As measured, Ag (P63/mmc) has a volume of 18.04 Å³/atom (diffraction).
Q: What does DFT (PBE) give for 4H-Ag [P63/mmc]?
A: The average volume per atom is 17.9 A^3/atom.

Task: estimate the DFT (PBEsol) result for CoNiSi$_{4}$ [P4/mmm, No. 123].
Answer: average volume per atom 12.7 A^3/atom